Simulation summary

1. RuNbN2 [P4/mmm], at 3 GPa: PBE unit-cell edge length a 3.096 Å, c-axis lattice parameter 4.304 Å, density 8.934 g/cc, average nearest-neighbor distance 2.152 Å, shortest bond length from Ru to its first coordination sphere 2.152 Å, maximum first-shell bond length around ruthenium 2.189 Å
2. GeCSi6 [R3], biaxial ε∥ = -1%, (0001) plane: r2SCAN unit-cell edge length a 8.828 Å, c-axis lattice parameter 5.644 Å, density 3.311 g/cc, average nearest-neighbor distance 2.123 Å, shortest bond length from C to its first coordination sphere 1.996 Å, maximum first-shell bond length around carbon 2.098 Å
3. IrCo2 [P-3m1], uniaxial strain ∥ [0001]: +2.4%: PBEsol (remark: not the ground state) unit-cell edge length a 2.585 Å, c-axis lattice parameter 6.281 Å, density 14.16 g/cc, average nearest-neighbor distance 2.494 Å, shortest bond length from Ir to its first coordination sphere 2.585 Å, maximum first-shell bond length around iridium 2.634 Å
4. DyLaNi2C4 [Amm2], biaxial ε∥ = -1.2%, (001) plane: PBEsol unit-cell edge length a 7.401 Å, cell parameter along the b axis 4.455 Å, c-axis lattice parameter 6.029 Å, density 7.799 g/cc, average nearest-neighbor distance 1.834 Å, shortest bond length from Ni to its first coordination sphere 1.928 Å
5. WMoN2 [Pmm2]: LDA unit-cell edge length a 2.835 Å, cell parameter along the b axis 2.837 Å, c-axis lattice parameter 4.919 Å, density 12.92 g/cc, average nearest-neighbor distance 2.153 Å
6. NiZn5O6 [P3m1], biaxial ε∥ = -1%, (0001) plane: PBEsol unit-cell edge length a 3.193 Å, c-axis lattice parameter 15.79 Å, density 5.737 g/cc, average nearest-neighbor distance 1.957 Å, shortest bond length from Zn to its first coordination sphere 1.959 Å, maximum first-shell bond length around zinc 1.981 Å
7. FeCo5Pd2 [P3m1]: LDA unit-cell edge length a 2.537 Å, c-axis lattice parameter 16.26 Å, density 10.32 g/cc, average nearest-neighbor distance 2.435 Å
8. ScAlN2 [R-3m]: PBEsol unit-cell edge length a 3.032 Å, c-axis lattice parameter 14.68 Å, density 4.261 g/cc, average nearest-neighbor distance 2.111 Å
9. orthorhombic GeSe, biaxial ε∥ = -1%, (100) plane: rVV10 unit-cell edge length a 11.36 Å, cell parameter along the b axis 3.912 Å, c-axis lattice parameter 4.440 Å, density 5.103 g/cc, average nearest-neighbor distance 2.619 Å, shortest bond length from Ge to its first coordination sphere 2.619 Å; vs lab value: GeSe (orthorhombic layered, Pnma): a = 4.44, b = 3.86, c = 10.81 Å (on the paper's own axes); unstrained GeSe (orthorhombic, Pnma): density = 5.529 g/cm³
10. Ni4GeSi3 [Pm], biaxial ε∥ = -0.8%, (001) plane: PBE unit-cell edge length a 5.208 Å, cell parameter along the b axis 3.348 Å, c-axis lattice parameter 5.741 Å, density 6.497 g/cc, average nearest-neighbor distance 2.299 Å, shortest bond length from Si to its first coordination sphere 2.276 Å
11. CdMnSiO5 [C2/c]: PBE+U unit-cell edge length a 6.650 Å, cell parameter along the b axis 8.579 Å, c-axis lattice parameter 7.071 Å, conventional-cell β 115.4 degrees
12. GeSiO4 [P6_3], biaxial ε∥ = -0.5%, (0001) plane: PBE unit-cell edge length a 5.105 Å, c-axis lattice parameter 8.964 Å, density 2.704 g/cc, average nearest-neighbor distance 1.645 Å, shortest bond length from Si to its first coordination sphere 1.615 Å, maximum first-shell bond length around silicon 1.635 Å
13. calcite-type ScBO3 [R-3c]: PBEsol unit-cell edge length a 4.755 Å, c-axis lattice parameter 15.22 Å, density 3.469 g/cc, average nearest-neighbor distance 1.529 Å; vs lab value: a = 4.75, c = 15.27 Å (calcite type), density = 3.47 g/cm³ (calcite, X-ray)
14. LaBiFe2O6 [R3], AFM, alternating (0001) planes: r2SCAN unit-cell edge length a 5.578 Å, c-axis lattice parameter 13.63 Å, density 7.535 g/cc, average nearest-neighbor distance 2.046 Å
15. MnNi3 [Pm-3m]: LDA unit-cell edge length a 3.456 Å, density 9.291 g/cc, average nearest-neighbor distance 2.444 Å, shortest bond length from Ni to its first coordination sphere 2.444 Å, maximum first-shell bond length around nickel 2.444 Å; vs lab value: a = 3.58 Å (cP4)
16. WMoO6 [Cmm2], at a pressure of 3 GPa: PBE unit-cell edge length a 10.74 Å, cell parameter along the b axis 10.76 Å, c-axis lattice parameter 3.903 Å, density 5.531 g/cc, average nearest-neighbor distance 1.783 Å, shortest bond length from Mo to its first coordination sphere 1.736 Å